Calculated properties

Within revPBE, MnPtSb (space group F-43m) is found to have a net magnetization of 1.4 μ_B/atom. Measurements on it find a saturation moment per atom of 1.38 μB. Co2Ir (space group I4/mmm) was studied in r²SCAN (remark: not the ground state), where its net magnetization equals 1.5 μ_B/atom. KLaCrO4 (space group Cmmm) (Amm2 order with 67% unlike pairs) was studied in HSEsol, where its net magnetization equals 0.3 μ_B/atom. Eu2Au2In (space group P4/mbm) was studied in PBE+U, where its net magnetization equals 2.9 μ_B/atom. Within r2SCAN+rVV10, TiCrN2 (space group R-3m) (at 6 GPa) (remark: doubtful) is found to have a net magnetization of 0.5 μ_B/atom. Fe2InO4 (space group R-3m) (under biaxial strain of +3% in the (0001) plane) was studied in PBEsol, where its net magnetization equals 1.3 μ_B/atom. ZnNiC2O6 (space group R-3) was studied in PBE, where its net magnetization equals 0.2 μ_B/atom. Within PBEsol, Fe2Co3Ni3 (space group Pmc2_1) ([001], [010] shear strain component = +5.4%) is found to have a net magnetization of 1.5 μ_B/atom. FePtNi6 (space group P4/mmm) was studied in LAK, where its net magnetization equals 1.0 μ_B/atom. Within SCAN, LaTiAl2O6 (space group P-3m1) is found to have a net magnetization of 0.1 μ_B/atom. Al5Co2MnPtNi (space group Pm) (constrained to the Fe5Co2MnPtNi lattice) was studied in PBEsol, where its net magnetization equals 0.1 μ_B/atom. Within PBE, Fe2HfSi2 (space group Pbcm) is found to have a net magnetization of 0.0 μ_B/atom. CrMn3O8 (space group C2/m) (+0.8% [001] uniaxial strain) was studied in optB88-vdW, where its net magnetization equals 0.1 μ_B/atom. MnFeGe4 (space group I422) (+1% biaxial strain in the (100) plane) was studied in PBE, where its net magnetization equals 0.5 μ_B/atom. BaFe2ZrO6 (space group P4/mmm) was studied in PBEsol, where its net magnetization equals 0.5 μ_B/atom. Within LDA, Fe (space group I4/mmm) (uniaxial ε_[100] = +1.6%, ε_⊥ = 0) is found to have a net magnetization of 0.0 μ_B/atom. In the lab, Fe (bct, I4/mmm) shows a saturation moment per atom of 2.2 μB (40 K, 0.8 nm film on MgO(001), Au capped, polarised neutron reflection). Fe2PtPd (space group Pmmm) (constrained to the Fe2PtNi lattice) was studied in WC, where its net magnetization equals 1.5 μ_B/atom. Li2CoMn3O8 (space group R3m) (under biaxial strain of +1% in the (0001) plane) was studied in rSCAN, where its net magnetization equals 0.4 μ_B/atom. Within PBEsol, Hf2TiWO8 (space group Pmmm) (+0.8% [100] uniaxial strain) is found to have a net magnetization of 0.1 μ_B/atom. Within LDA, MnPdOSe (space group Pm) (constrained to the CrPdOSe lattice) is found to have a net magnetization of 0.0 μ_B/atom. Within PBE, Pd4Ni3Ga7 (space group R3) is found to have a net magnetization of 0.0 μ_B/atom. NbCo5O8 (space group R-3m) was studied in PBE+U, where its net magnetization equals 0.1 μ_B/atom. VO2(B) (space group C2/m) (+2% biaxial strain in the (100) plane) was studied in HSE06, where its net magnetization equals 0.3 μ_B/atom. Within HSE06, VAlO3 (space group R-3) is found to have a net magnetization of 0.4 μ_B/atom. Within revPBE, Mn3Zn2In (space group P4/mmm) is found to have a net magnetization of 1.5 μ_B/atom. A two-dimensional crystal of FeI2 (+1.2% in-plane biaxial strain) was studied in PBE, where its net magnetization equals 1.3 μ_B/atom. Within PBE, Y3CoSi3 (space group C2/m) is found to have a net magnetization of 0.0 μ_B/atom. Fe2Ni (space group I4/mmm) was studied in PBE, where its net magnetization equals 1.9 μ_B/atom. FeCoNiPb (space group F-43m) was studied in WC, where its net magnetization equals 1.1 μ_B/atom. Within rev-vdW-DF2, VWS2Se2 (space group P3m1) is found to have a net magnetization of 0.1 μ_B/atom. Within PBEsol, CoNi2Cu (space group P2/m) (uniaxial ε_[010] = -2.4%, ε_⊥ = 0) is found to have a net magnetization of 0.7 μ_B/atom. Within LDA, MnCu3N (space group P4/mmm) (remark: not the ground state) is found to have a net magnetization of 0.6 μ_B/atom.